First-principles data

Within DFT (PBEsol), Al substituting for Ni in Fe2CoNi2 (I4/mmm) (1 in 10) is found to have a lattice parameter a of 2.475 angstrom, a unit cell dimension c of 17.55 angstrom, an average distance from the impurity site to the 12 nearest atoms of 2.508 angstrom and a change in cell volume per atom of 0.829 %.

the (110) WMoN surface (P2/m) (9.9 Å thick film) was studied in RPBE, where its DOS near EF (about ±0.2 eV) equals 0.593 states/eV per atom.

Within r2SCAN meta-GGA, the (010) TaNb2CN2 surface (Imm2) (8.8 Å thick film) is found to have a DOS near EF (about ±0.2 eV) of 0.324 states/eV per atom.

AlB3P4 (P-43m) was studied in DFT (PBEsol), where its calculated density equals 2.780 g/cm^3, its nearest-neighbor distance averaged over all atoms equals 2.050 angstrom, its lattice parameter a equals 4.784 angstrom, its mean interatomic distance between boron and its 4 nearest neighbouring atoms equals 2.025 angstrom and its mean interatomic distance between aluminum and its 4 nearest neighbouring atoms equals 2.228 angstrom.

Within PET-MAD-S 1.6 (machine-learned potential), Li2AsPSe4 (P1) is found to have a B0 of 21 GPa.

The (110) surface of Ti5Te2Se2 (C2/m) (10.0 Å film) was studied in DFT (PBEsol), where its DOS near EF (about ±0.2 eV) equals 0.983 states/eV per atom.

Within r2SCAN+D3(BJ), a neutral S vacancy (VS) (site 2 of 7) in W2Mo2S7Se (P3m1) (periodic cell with 36 atoms) is found to have an average outward movement of the atoms coordinating the defect site of -0.007 angstrom and a maximum displacement of a host atom from its unrelaxed position of 0.079 angstrom.

Within vdW-DF-C09, α-molybdenum disilicide (I4/mmm) is found to have a density of states at the Fermi energy of 0.082 states/eV per atom.

Within PBE+D3, S substituting for F in LiF2H (R-3m) (1 in 16) is found to have a cell spin magnetic moment of 1 μ_B and a maximum spin magnetic moment on a single atom of 0.788 μ_B.

the (11-20) Zn2AsBr surface (R3m) (4.0 Å thick film) was studied in r2SCAN+rVV10, where its calculated band gap Eg equals 2.8 eV.

Within vdW-DF-C09, NbSTe (R3m) is found to have a DOS near EF (about ±0.2 eV) of 1.095 states/eV per atom and an average Fermi velocity of 1.945 10⁵ m/s.

V3Al3Bi2Sb (C2) was studied in AM05 (remark: doubtful: it includes the strain energy of another functional's geometry), where its excess enthalpy over a mechanical mixture of P3112 VAlBi and P3112 VAlSb equals 6.925 meV per atom.

RuMoIr2Si8 (P2/m) was studied in PET-OMAD-S (machine-learned potential) (remark: doubtful: it relaxed to a cell whose proportions differ from the given one's by over 8%), where its V/N equals 15 A^3/atom.

Within HSE06 hybrid DFT, TiSiO4 (titanium orthosilicate) (I-4m2) (remark: doubtful: it includes the strain energy of another functional's geometry) is found to have an excess enthalpy over a mechanical mixture of I41/amd TiO2 and I41/amd SiO2 of 51.10 meV per atom.

Ti7CN6 (R-3m) was studied in MACE-MPA-0 (machine-learned potential), where its G_VRH equals 176.0 GPa, its Young's modulus (Voigt–Reuss–Hill average) equals 429.7 GPa, its elastic stiffness c11 equals 479.5 GPa, its elastic stiffness c12 equals 131.1 GPa, its elastic stiffness c13 equals 157.2 GPa and its elastic stiffness c33 equals 457.6 GPa.

CuSnO2 (P4/nmm) was studied in SevenNet-l3i5 (machine-learned potential), where its V/N equals 17 A^3/atom.

zinc-blende BP (F-43m) was studied in DFT (PBEsol), where its B0 equals 169 GPa. Measurements on BP (F-43m) find a bulk modulus of 173 GPa (zinc blende, elastic measurements).

Within revPBE, the (100) Li3GaAl2O6 surface (C2/m) (4.3 Å thick film) (remark: doubtful: it includes the strain energy of another functional's geometry) is found to have a γ_surf of 1.8 J/m^2.

Within DFT (PBE), a sheet of MoTe2 (P21/m) (1 layer) is found to have a work function φ of 4.4 eV. Experimentally, MoTe2 (1T' (monoclinic), P21/m) has a work function of 4.5 eV (film, UPS).

Within DFT (PBE), a neutral I vacancy (VI) in NaCl-type thallium(I) iodide (in the iodine-rich limit, using a cell of 32 atoms) is found to have a formation energy of 2.7 eV.

Within PET-OMat-S (machine-learned potential), LiCu2F5 (Cmcm) is found to have a V/N of 13 A^3/atom.

A 2D sheet of 3R-MoSSe (number of layers: 2) was studied in PBE+D3(BJ) (remark: doubtful), where its conduction band minimum below the vacuum level equals 3.6 eV.

A neutral Ta vacancy (VTa) in TaNbC2 (R-3m) (periodic cell with 28 atoms) was studied in r2SCAN meta-GGA, where its average outward movement of the atoms coordinating the defect site equals 0.060 angstrom and its maximum displacement of a host atom from its unrelaxed position equals 0.131 angstrom.

A thin (001)-oriented layer of CuNi3Sn2 (approximately 13 Å in thickness, {001}-oriented in the parent tetragonal frame, indium in place of the outermost tin) was studied in DFT-LDA, where its work function φ equals 4.4 eV.

A neutral Si-on-Te antisite defect (SiTe) in CrSiTe3 (chromium silicon telluride) (R-3) (periodic cell with 30 atoms) was studied in DFT-LDA (remark: doubtful: the moment doesn't fit the electron count, so bands are partly filled on this k-mesh), where its calculated energy of the lowest unoccupied state relative to the highest occupied state equals 0.000 eV.

Within DFT (PBEsol), the (11-20) RhPt surface (R-3m) (8.2 Å thick film) is found to have a nearest-neighbor distance averaged over all atoms of 2.621 angstrom, a z_max − z_min of the slab's atomic positions of 6.678 angstrom and a minimum interatomic distance of 2.573 angstrom.

Within r2SCAN+D3(BJ), TaWMo2S8 (Cm) is found to have an enthalpy of formation of -1.1 eV per atom.

InGaAl4B2P8 (Pm) was studied in DFT (PBE), where its hole conductivity effective mass (directional harmonic mean) equals 0.295 m_e and its excess enthalpy over a mechanical mixture of Pm GaAl2BP4 and Pm InAl2BP4 equals -10.99 meV per atom.

HfTi2GeO8 (Cmm2) was studied in DFT (PBEsol), where its lattice parameter a equals 6.483 angstrom, its lattice constant b equals 6.547 angstrom and its unit cell dimension c equals 6.011 angstrom.

the (10-10) 4H-silicon carbide surface (slab thickness 10.7 Å, H-passivated) was studied in DFT (PBEsol), where its conduction band minimum below the vacuum level equals 2.5 eV.

the (11-20) GeSi2C2Sn surface (P3m1) (7.0 Å thick film) was studied in PET-OMAD-S (machine-learned potential), where its γ_surf equals 1.1 J/m^2.

the (11-20) wurtzite indium antimonide surface (P63mc) (9.4 Å thick film) was studied in DFT (PBE), where its ionization potential equals 4.8 eV. Measurements on InSb (F-43m) find an ionisation energy of 4.77 eV.